DFT results

Nb substituting for Zr in Rb2ZrCl2I4 in C2/m (1 in 4) was studied in HSE06 hybrid DFT, where its theoretical largest energy gap near the Fermi level equals 1.871 eV, its theoretical occupied-unoccupied gap equals 1.871 eV, its total magnetic moment per cell equals 1 Bohr magnetons and its max. atomic spin moment ms equals 0.705 Bohr magnetons.

A Pt substitutional on Lu in fergusonite NbLuO4 (1-in-4 replacement) was studied in r²SCAN+rVV10, where its substitution energy equals 11.4 eV.

A neutral Sr vacancy in Zn2SrGeSi in I4mm, No. 107 (25-atom host supercell) was studied in OFR2, where its N(E) within ~0.4 eV of EF equals 0.219 states/eV per atom.

Within r²SCAN+D3(BJ)-ATM+SOC, a Ga2SSeTe(010) slab in Cm, No. 8 (9.7 Å thick) is found to have a valence band maximum below the vacuum level of 5.7 eV.

Within HSE06 hybrid DFT, a substitutional Co dopant in Ta in Im-3m, No. 229 (1-in-32 replacement) (remark: doubtful) is found to have a substitution energy of 0.6 eV.

an In4AuPd(101) slab in P4/mmm, No. 123 (11.1 Å thick) was studied in r2SCAN meta-GGA, where its theoretical E_gap equals 0.0 eV.

Within HSE06 hybrid DFT, a GaO(110) slab in Imm2, No. 44 (8.6 Å thick) (remark: doubtful) is found to have a work function of 5.1 eV.

Within r²SCAN+rVV10, a Ni substitutional on Ru (next to 1 Hf and 7 Sc) in Ru3HfSc2 in P-3m1, No. 164 (1-in-18 replacement) is found to have a substitution energy of -0.1 eV.

a CoBaSi2(100) slab in Pmmn, No. 59 (7.7 Å thick) was studied in HSE06 hybrid DFT, where its N(E) within ~0.2 eV of EF equals 0.629 states/eV per atom.

A Sb substitutional on Si in Hf5Si3 in P6_3/mcm, No. 193 (1-in-12 replacement) was studied in r2SCAN meta-GGA, where its N(E) within ~0.4 eV of EF equals 0.474 states/eV per atom.

S substituting for O (site 6 of 6) in Lu4Hf3O12 in P-1 (1 in 24) was studied in EV93, where its theoretical largest energy gap near the Fermi level equals 4.107 eV and its theoretical occupied-unoccupied gap equals 4.107 eV.

an AuPtCa2(110) slab in P4/mmm, No. 123 (12.4 Å thick) was studied in HSE03 (remark: doubtful), where its N(E) within ~0.2 eV of EF equals 0.359 states/eV per atom.

A neutral Zr vacancy in MoZrSi4C6 in Pmm2, No. 25 (48-atom host supercell) was studied in r²SCAN+SOC, where its N(E) within ~0.4 eV of EF equals 0.182 states/eV per atom.

A neutral native N interstitial in Hf4BN3 in Pm-3m, No. 221 (pure-element reservoirs, 32-atom supercell) was studied in optPBE-vdW, where its energy of formation equals 1.6 eV.

As measured, VLuO4 (I41/amd) has an optical gap of 3.76 eV (at an unstated temperature, by optical absorption, on a single crystal). Within r²SCAN+rVV10, an Al substitutional on vanadium in zircon-type VLuO4 in I4_1/amd, No. 141 (1-in-6 replacement) is found to have a theoretical largest energy gap near the Fermi level of 2.698 eV and a theoretical occupied-unoccupied gap of 0.000 eV.

The (10-11) surface of Y4Pd2Ag in R-3m (8.4 Å film) was studied in HISS, where its theoretical E_gap equals 0.0 eV.

Within DFT (PBEsol), PtRhW in I4mm, No. 107 is found to have a N(E) within ~0.2 eV of EF of 0.730 states/eV per atom and an average electron speed at the Fermi level of 5.146 10⁵ m/s.

Within DFT (PBEsol), Cd substituting for Tl in Tl2AlF5 in Cmcm (1 in 8) is found to have a total magnetic moment per cell of 1 Bohr magnetons and a max. atomic spin moment ms of 0.258 Bohr magnetons.

an In8Au(110) slab in I4/mmm, No. 139 (13.9 Å thick) was studied in HISS, where its work function equals 4.3 eV.

Within r²SCAN+rVV10, Pt substituting for Ir (next to 6 Ir, 4 Mg and 4 Zr) in MgZr2Ir3 in P4/mmm (1 in 12) is found to have a substitution energy of -0.3 eV.

Within DFT (PBEsol), an In substitutional on Ga in AlGa2Ca5 in Fmmm, No. 69 (1-in-8 replacement) is found to have a N(E) within ~0.4 eV of EF of 0.875 states/eV per atom.

VPtGa in Cmcm was studied in DFT (PBEsol), where its N(E) within ~0.4 eV of EF equals 0.876 states/eV per atom and its max. atomic spin moment ms equals 1.264 Bohr magnetons.

Within HSE06 hybrid DFT, Nb substituting for Hf in Cs2Ag2HfSe4 in C222 (1 in 4) is found to have a theoretical largest energy gap near the Fermi level of 1.365 eV, a theoretical occupied-unoccupied gap of 1.255 eV, a total magnetic moment per cell of 1 Bohr magnetons and a max. atomic spin moment ms of 0.720 Bohr magnetons.

Within r²SCAN+D3(BJ)-ATM, a Cl substitutional on Br (site 2 of 2) in K2RbSbBr6 in R3, No. 146 (1-in-18 replacement) (remark: doubtful: it includes the strain energy of another functional's geometry) is found to have a substitution energy of -0.3 eV.